Simulation summary

Formula; Space group; Theory; Remark; Magnetization M [Bohr magnetons per atom]; measured
ordered BeGeAs0.5P1.5; C2, No. 5; r²SCANh; -; 0.00; -
BiMg24Al15N32; P1, No. 1; r²SCANh; -; 0.00; -
kesterite Ag2ZnSnTe4; -; HSE06+D3; -; 0.00; -
Sc4TaN5; I4/m, No. 87; r2SCAN; -; 0.00; -
Li2ReBr6; C2/m, No. 12; r²SCAN+rVV10; -; 0.00; -
AcMg6Zn4; P-6m2; r2SCAN; -; 0.00; -
Cd7Zn8SnTe12Se4; P1, No. 1; HSEsol; -; 0.00; -
In7RhSe20; P1; r²SCAN+rVV10; -; 0.00; -
In2Ga4O9; C2/m, No. 12; PBEsol; -; 0.00; -
AgMgGaSe3; P21; HSE06; -; 0.00; -
SrAg2In3; C2/m; r2SCAN; -; 0.00; -
BaGa2B2O7; Cmcm; r²SCAN+rVV10; -; 0.00; -
NaBa3PdO6; R-3c; r2SCAN; -; 0.09; -
chalcopyrite CuBS2; -; r²SCAN+rVV10; -; 0.00; -
Ag3NbTe2Se2; Cmm2, No. 35; r²SCAN+rVV10; -; 0.00; -
pyrochlore Er2Mn2O7; -; r2SCAN; "4f moments left out; the magnetic order is undecided"; 0.55; saturation moment per atom = 1.718 μB (polycrystal, 2 K, magnetisation to 7 T)